Rb$_{4}$I$_{3}$BrF$_{4}$ (Amm2) (uniaxially strained by +0.5% along [001]) was studied in PBEsol, where its energy relative to the unstrained structure equals 0.113 meV per atom and its uniaxial stress σ (positive in tension) equals 0.247 GPa.
Sc$_{2}$SnSb (R$\bar{3}$m) was studied in MACE-MPA-0 (machine-learned potential), where its ΔH$_{f}$ equals -0.67 eV per atom.
GaAl3As3Sb (P3m1) was studied in HSE06 (remark: without LO-TO splitting), where its highest-frequency Γ mode without LO–TO splitting equals 380 cm^-1.
As measured, unstrained InTaO4 (P2/c) has a highest zone-centre phonon of 829 cm⁻¹ (powder, Raman scattering). Within LDA, InTaO$_{4}$ (Cmmm) (at the lattice parameters of GaTaO$_{4}$) (remark: without LO-TO splitting) is found to have a highest-frequency Γ mode without LO–TO splitting of 974 cm^-1.
ScCu$_{4}$Ga (F$\bar{4}$3m) was studied in HSE06, where its ΔH$_{f}$ equals -0.29 eV per atom.
Within PBEsol, ordered Sn$_{0.25}$Ge$_{0.625}$Si$_{0.125}$ (P3m1) (uniaxially strained by +1.5% along [0001]) (remark: without LO-TO splitting) is found to have a highest-frequency Γ mode without LO–TO splitting of 356 cm^-1.
PdTl$_{2}$Br$_{6}$ (Fm$\bar{3}$m) was studied in PBEsol, where its wavenumber of the lowest-lying optical phonon at the Brillouin zone centre (negative if imaginary) equals -29.35 cm^-1.
Within PBEsol, BaAg$_{3}$Ge (I4mm) is found to have an average DOS within approximately ±0.2 eV of the Fermi level of 0.406 states/eV per atom.